{"formula": "intermetallic NbCo", "sg": "Pm-3m", "xc": "DFT (PBE)", "magnetic moment [μB per atom]": 0.88}
{"formula": "WVCN", "sg": "I-4m2", "xc": "DFT (PBEsol)", "magnetic moment [μB per atom]": 0.04}
{"formula": "intermetallic CuCoPtNi", "sg": "Pmmm", "case": "+0.75% (100) biaxial strain", "xc": "DFT (PBEsol)", "magnetic moment [μB per atom]": 0.68}
{"formula": "MnHgTe2 (manganese mercury telluride)", "sg": "P-4m2", "xc": "DFT (PBEsol)", "remark": "not the ground state", "magnetic moment [μB per atom]": 1.23}
{"formula": "intermetallic TiNbCo6", "sg": "P-6m2", "case": "+1.5% [0001]/[1-100] shear strain", "xc": "revTPSS", "magnetic moment [μB per atom]": 0.00}
{"formula": "SbVTe4", "sg": "P-6m2", "xc": "r2SCAN meta-GGA", "magnetic moment [μB per atom]": 0.18}
{"formula": "InVCSn", "sg": "P3m1", "case": "under an applied pressure of 0.5 GPa", "xc": "DFT (PBE)", "magnetic moment [μB per atom]": 0.14}
{"formula": "yavapaiite-type BaMoP2O8", "case": "+1.6% (001) biaxial strain", "xc": "DFT (PBEsol)", "magnetic moment [μB per atom]": 0.17}
{"formula": "NiCoB", "sg": "Fmmm", "xc": "revPBE", "magnetic moment [μB per atom]": 0.24}
{"formula": "MnTe (manganese telluride)", "sg": "P6_3/mmc", "case": "+2% biaxial strain in (0001), no Poisson relaxation", "xc": "WC", "magnetic moment [μB per atom]": 0.00}
{"formula": "intermetallic Mn3Fe9Co4", "sg": "Pmmm", "case": "[001] axis strained uniaxially by -1.5%", "xc": "DFT (PBEsol)", "magnetic moment [μB per atom]": 2.05}
{"formula": "Cs2MnF6 (cesium manganese fluoride)", "sg": "Fm-3m", "xc": "r2SCAN meta-GGA", "magnetic moment [μB per atom]": 0.33}
{"formula": "MnNi3O4 (manganese nickel oxide)", "sg": "P2/m", "xc": "r2SCAN meta-GGA", "magnetic moment [μB per atom]": 0.00}
{"formula": "Cd4Mn2Se3Te3", "sg": "Pm", "case": "-2.4% biaxial strain in the (001) plane", "xc": "DFT (PBE)", "magnetic moment [μB per atom]": 0.83}
{"formula": "Mg5Cu2O7 (magnesium copper oxide)", "sg": "C2/m", "xc": "optB86b-vdW", "magnetic moment [μB per atom]": 0.09}
{"formula": "cubic perovskite BaRuO3", "case": "+2.25% [110]/[001] shear strain", "xc": "DFT (PBEsol)", "magnetic moment [μB per atom]": 0.25, "measured": "unstrained BaRuO3 (3C cubic perovskite, Pm-3m): saturation moment per atom = 0.16 μB"}
{"formula": "MnRuAs", "sg": "P-62m", "case": "-3% biaxial strain in the (0001) plane", "xc": "DFT (PBE)", "magnetic moment [μB per atom]": 1.27, "measured": "unstrained MnRuAs (Fe2P type, P-62m): saturation moment per atom = 1.3 μB"}
{"formula": "V2S5 (vanadium sulfide)", "sg": "Cmmm", "case": "under an applied pressure of 1.5 GPa", "xc": "DFT (PBE)", "magnetic moment [μB per atom]": 0.12}
{"formula": "PbRuO3", "sg": "Pm-3m", "xc": "DFT (PBEsol)", "magnetic moment [μB per atom]": 0.24}
{"formula": "ZrRu2N3 (zirconium ruthenium nitride)", "sg": "I4/mmm", "xc": "DFT (PBEsol)", "magnetic moment [μB per atom]": 0.20}
{"formula": "TiCrN2 (titanium chromium nitride)", "sg": "P-3m1", "case": "+0.5% (0001) biaxial strain", "xc": "DFT (PBEsol)", "magnetic moment [μB per atom]": 0.56}
{"formula": "Hf3Cr3B", "sg": "Fd-3m", "xc": "DFT (PBE)", "magnetic moment [μB per atom]": 0.11}
{"formula": "SrMn3Cr4O12 (strontium manganese chromium oxide)", "sg": "Im-3", "xc": "r2SCAN meta-GGA", "magnetic moment [μB per atom]": 1.15}
{"formula": "MnZnS2 (manganese zinc sulfide)", "sg": "Cm", "case": "+2% biaxial strain in (010), no Poisson relaxation", "xc": "DFT (PBEsol)", "magnetic moment [μB per atom]": 0.00}
{"formula": "intermetallic FeCo2Ni", "sg": "P4/mmm", "xc": "RPBE", "magnetic moment [μB per atom]": 1.71}
{"formula": "SrRuO3 (strontium ruthenium oxide)", "sg": "I4/mcm", "case": "[110] axis strained uniaxially by +1%", "xc": "DFT (PBE)", "magnetic moment [μB per atom]": 0.38, "measured": "unstrained SrRuO3 (orthorhombic perovskite, Pnma): saturation moment per atom = 0.32 μB (single crystal, magnetization)"}
{"formula": "RuRhCo2", "sg": "P3m1", "xc": "vdW-DF-cx", "magnetic moment [μB per atom]": 0.72}
{"formula": "MnPbO3", "sg": "R3c", "xc": "r2SCAN meta-GGA", "remark": "not the ground state", "magnetic moment [μB per atom]": 0.60}
{"formula": "MnCl2 (manganese chloride)", "sg": "C2/m", "xc": "rVV10", "magnetic moment [μB per atom]": 0.00}
{"formula": "RuCo", "sg": "Pm", "case": "-0.75% biaxial strain in the (001) plane", "xc": "DFT (PBEsol)", "magnetic moment [μB per atom]": 0.41}
{"formula": "Co2NBr", "sg": "P3m1", "xc": "DFT (PBEsol)", "remark": "doubtful", "magnetic moment [μB per atom]": 0.28}
{"formula": "ordered Fe3Ga0.5In0.5", "sg": "P4/mmm", "case": "under an applied pressure of 10 GPa", "xc": "DFT (PBE)", "magnetic moment [μB per atom]": 1.71}